Calculations on a sheet of CdI2-type hafnium(IV) sulfide (1-layer slab) with HSE06@PBE yield a calculated band gap of 2.14 eV. Experimentally, bulk HfS2 (P-3m1) has a band gap of 2.06 eV (20 K, transmittance and thermoreflectance).

With HSE06+D4, we obtain for the MgZnSe₂(112̄0) surface (P3m1) (thickness t = 6.2 Å) a calculated band gap of 3.43 eV.

With HSE06@PBE, we obtain for the (11-20) surface of ferroelectric LiNbO3 (R3c) (10.3 Å film) a calculated band gap of 5.05 eV. Measurements on bulk LiNbO3 (R3c) find a band gap of 4.19 eV (ultraviolet reflectivity).

With LDA, we obtain for the B1 hafnium(III) nitride(001) surface (thickness t = 13.5 Å) a calculated band gap of 0.00 eV. In the lab, bulk HfN (Fm-3m) shows a band gap of 0 eV (a metal, no gap).